Simulation summary

Q: What does PET-OMat-S (machine-learned potential) give for B2 YRh (Pm-3m, cubic)?
A: The cell volume per atom is 20.2 Å³/atom.
Experimentally, it has a volume of 19.77 Å³/atom (diffraction).

Task: estimate the DFT-PBEsol result for AlGa5P2As4 (C2/m).
Answer: cell volume per atom 17.9 Å³/atom

Q: What does PET-OMat-S (machine-learned potential) give for orthorhombic TaRu (Cmmm, orthorhombic)?
A: The cell volume per atom is 16.0 Å³/atom.
In the lab, TaRu (P4/mmm) shows a volume of 15.37 Å³/atom (diffraction).

Task: estimate the HSE06+D3(BJ) result for monoclinic Sb2Te5 (C2/m, monoclinic).
Answer: cell volume per atom 32.1 Å³/atom

Q: What does r2SCAN+D3(BJ)-ATM give for orthorhombic NbCuSn (Pnma, orthorhombic)?
A: The cell volume per atom is 16.9 Å³/atom.

Q: What does MACE-MPA-0 (machine-learned potential) give for CeScSi (I4/mmm)?
A: The cell volume per atom is 23.5 Å³/atom.
In experiments on it, the volume is 24.26 Å³/atom (diffraction).

Task: estimate the MACE-MPA-0 (machine-learned potential) result for monoclinic BiNbO4 (C2/c, monoclinic).
Answer: cell volume per atom 13.6 Å³/atom
As measured, BiNbO4 (P-1) has a volume of 13.55 Å³/atom (diffraction).

Task: estimate the DFT-PBEsol result for trigonal Zr3MoAl2N2 (P3m1, trigonal).
Answer: cell volume per atom 15.2 Å³/atom

Task: estimate the MEAM (force field) result for monoclinic Mn2CoNi (C2/m, monoclinic).
Answer: cell volume per atom 11.6 Å³/atom

Q: What does DFT-PBEsol give for hexagonal Y3NiIn2Ga3 (P-62m, hexagonal)?
A: The cell volume per atom is 20.6 Å³/atom.

Q: What does DFT-HSE06 give for monoclinic BaZrSn2O7 (C2, monoclinic)?
A: The cell volume per atom is 16.4 Å³/atom.

Q: What does DFT-r2SCAN give for monoclinic Nb3CoSb (P21/m, monoclinic)?
A: The cell volume per atom is 17.8 Å³/atom.

Task: estimate the MACE-MPA-0 (machine-learned potential) result for trigonal BaCa2MgSnSiO8 (P3, trigonal).
Answer: cell volume per atom 14.0 Å³/atom

Q: What does DFT-PBEsol give for orthorhombic Li2SnS3 (Cmc21, orthorhombic)?
A: The cell volume per atom is 21.9 Å³/atom.
Experiment gives Li2SnS3 (C2/c) a volume of 18.06 Å³/atom (296 K, diffraction).

Task: estimate the GFN1-xTB (tight binding) result for orthorhombic In6P4SbAs (C222, orthorhombic).
Answer: cell volume per atom 27.9 Å³/atom

Q: What does DFT-PBEsol give for monoclinic Fr8Hg2AsP3 (Pm, monoclinic) (remark: doubtful: it relaxed to a cell whose proportions differ from the given one's by over 8%)?
A: The cell volume per atom is 45.4 Å³/atom.

Task: estimate the PBEsol+D3 result for rhombohedral MgCu2Se2 (R-3m, rhombohedral).
Answer: cell volume per atom 17.5 Å³/atom

Task: estimate the DFT-PBEsol result for orthorhombic TiSi3O8 (Immm, orthorhombic).
Answer: cell volume per atom 8.5 Å³/atom

Q: What does DFT-PBEsol give for tetragonal Au5Ag4 (I4/mmm, tetragonal)?
A: The cell volume per atom is 16.8 Å³/atom.

Q: What does DFT-PBEsol give for Y6RuSb2 (P-62m)?
A: The cell volume per atom is 26.2 Å³/atom.

Task: estimate the DFT-r2SCAN result for MgCd3HgTe5 (Cm).
Answer: cell volume per atom 35.0 Å³/atom

Task: estimate the SevenNet-0 (machine-learned potential) result for ZrV2Ru3 (P4/mmm).
Answer: cell volume per atom 15.0 Å³/atom

Q: What does r2SCAN-L give for Ga2AlP2Sb (Fmmm)?
A: The cell volume per atom is 19.2 Å³/atom.

Q: What does PET-OMat-S (machine-learned potential) give for Pt4TiPd3Si2Ge2 (I4mm)?
A: The cell volume per atom is 16.0 Å³/atom.